{"compound": "CeTiS2", "space_group": "P-3m1", "method": "PBE", "volume per atom [Å^3/atom]": 18.9}
{"compound": "Fe7O9F3", "space_group": "No. 1", "system": "metal: Li, role: anode", "method": "r²SCAN+U", "average voltage vs. Li down to 0.05 V [V]": 1.80, "Li storage capacity down to 0.05 V [mAh/g]": 951, "volume change on Li uptake down to 0.05 V [%]": 69}
{"compound": "SrCo12B6", "space_group": "No. 166", "method": "r²SCAN", "net magnetization [Bohr magnetons per atom]": 0.54}
{"compound": "RbCr2Cl5", "space_group": "Cmmm", "system": "transition: Néel", "method": "r²SCAN+U+rVV10 fit to orders, mean field", "mean-field T_N from exchange constants fitted to magnetic orderings [K]": 227}
{"compound": "Rb2MgPb", "space_group": "No. 129", "method": "r²SCAN", "net magnetization [Bohr magnetons per atom]": 0.00}
{"compound": "BeMn2O4", "space_group": "No. 62", "method": "r²SCAN+U", "net magnetization [Bohr magnetons per atom]": 0.00}
{"compound": "LiEuScTe3", "space_group": "No. 63", "method": "r²SCAN+rVV10", "remark": "the magnetic order is undecided", "net magnetization [Bohr magnetons per atom]": 1.17}
{"compound": "Ho(OH)3", "space_group": "No. 146", "method": "r²SCAN+rVV10", "volume per atom [Å^3/atom]": 12.4, "lab value": "Ho(OH)3 (P63/m): volume = 8.63 Å³/atom (diffraction)"}